CsCl-type MnZn by PBE => a-axis lattice constant 3.026 Å, ρ 7.212 g/cm^3, average nearest-neighbor distance 2.620 Å; vs measured: a = 3.07 Å (diffraction)
ordered FeSe0.5Te0.5, ultrathin sheet by LDA => largest on-site spin moment 0.000 μB
monoclinic ordered Sc0.5In0.5N (C2/m), biaxial ε∥ = +4.5%, (001) plane by WC => computed bandgap 0.76 eV
GeS, ultrathin sheet, biaxial in-plane strain ε = -0.5% by HSEsol => electron affinity (EA) 3.23 eV
M'-YTaO4 (P2/c), biaxial ε∥ = +2.4%, (010) plane by PET-OMAD-S (machine-learned potential) => cell volume per atom 12.4 Å³/atom; vs measured: unstrained YTaO4 (P2/c): volume 12.25 Å³/atom (diffraction)
orthorhombic MgSnO2 (Imma), -1.2% [010] uniaxial strain by r2SCAN+D3(BJ) => cell volume per atom 16.2 Å³/atom
rhombohedral ordered AlP0.4As0.4Sb0.2 (R3m) by SevenNet-0 (machine-learned potential) => cell volume per atom 23.4 Å³/atom
hexagonal ordered W0.5Mo0.5SSe (P-6m2), biaxial ε∥ = -3%, (0001) plane by PBE+D3(BJ) => cell volume per atom 17.6 Å³/atom